Q: What does SevenNet-l3i5 (machine-learned potential) give for Co$_{2}$Ga$_{3}$ (P-3m1, no. 164)?
A: The VRH shear modulus G is 54.47 GPa, the modulus of elasticity (Hill average) is 144.8 GPa, the elastic modulus C$_{11}$ is 201.0 GPa, the elastic modulus C$_{12}$ is 102.3 GPa, the elastic modulus C$_{13}$ is 97.25 GPa and the elastic modulus C$_{33}$ is 286.8 GPa.

Q: What does PBEsol give for L12 MnPt3 (Pm-3m) (+1.6% biaxial strain in the (110) plane)?
A: The N(E) within ~0.2 eV of E$_{F}$ is 0.829 states/eV per atom, the mean carrier speed at the Fermi energy is 3.986 10⁵ m/s, the spin polarisation near the Fermi level is 27.96 %, the maximum atom-resolved spin moment is 3.800 μ_B, the energy difference ΔE with respect to the unstrained lattice is 9.780 meV/atom and the ⟨σ$_{∥}$⟩ (tension positive) is 6.584 GPa.
Measurements on unstrained MnPt3 (Cu3Au type, Pm-3m) find an ordered moment of 3.64 μB (for Mn).

Q: What does PBEsol give for Zr$_{2}$RuN$_{3}$ (P-3m1, no. 164)?
A: The elastic modulus C$_{33}$ is 443.5 GPa, the elastic modulus C$_{44}$ is 191.0 GPa, the direction-averaged ω$_{p}$ is 4.886 eV, the basal-plane Drude plasma energy ħω_p is 4.543 eV, the Drude plasma energy ħω_p along the c axis is 5.509 eV and the ⟨ρλ⟩ (orientational average) is 12.44 10⁻¹⁶ Ω m².

Task: estimate the rSCAN result for PtPd2Mg (P4/mmm).
Answer: N(E) within ~0.2 eV of E$_{F}$ 0.876 states/eV per atom and mean carrier speed at the Fermi energy 3.607 10⁵ m/s

Q: What does PBE0 give for cuprite (Cu$_{2}$O)?
A: The calculated smallest direct gap is 2.837 eV.
As measured, it has a band gap of 2.15 eV (cuprite, time-resolved two-photon photoemission).

Q: What does r2SCAN give for 2H-GaP (+1.5% biaxial strain in the (10-10) plane)?
A: The energy difference ΔE with respect to the unstrained lattice is 5.453 meV/atom and the ⟨σ$_{∥}$⟩ (tension positive) is 2.813 GPa.

Q: What does r2SCAN give for Li5Cd4 (P-3m1)?
A: The N(E) within ~0.2 eV of E$_{F}$ is 0.354 states/eV per atom.

Task: estimate the PET-OMAD-S (machine-learned potential) result for KSnH (Ama2, no. 40).
Answer: VRH shear modulus G 9.67 GPa, modulus of elasticity (Hill average) 23.82 GPa, Poisson's ratio (Hill) 0.232, longitudinal wave velocity of the polycrystalline aggregate 2.895 km/s, polycrystalline shear wave velocity 1.710 km/s and θ$_{D}$^el 189.0 K

Task: estimate the HSE06 result for Ga3AlN3Sb (Amm2) (remark: without LO-TO splitting).
Answer: highest optical phonon frequency at Γ 557 cm-1

Task: estimate the MACE-MPA-0 (machine-learned potential) result for Ca$_{4}$IrRhAg$_{2}$N$_{2}$ (I4/mmm, no. 139).
Answer: bulk modulus 69 GPa

Q: What does HSE06 give for AuCu I?
A: The lowest zone-center optical phonon frequency (negative if imaginary) is 135.7 cm-1.

Task: estimate the r2SCAN result for YPd (Cmcm) (remark: without LO-TO splitting).
Answer: highest optical phonon frequency at Γ 169 cm-1